Calculated properties

CuInSb (space group P4/nmm)
functional: DFT-PBEsol
room-temperature resistivity: 10 μΩ-cm

B2 ruthenium aluminide (space group Pm-3m), -4.5% uniaxial strain along [111]
functional: DFT-PBEsol
room-temperature resistivity: 7 μΩ-cm
experiment: unstrained RuAl (Pm-3m): resistivity 14.3 μΩ cm (polycrystal, 300 K, van der Pauw)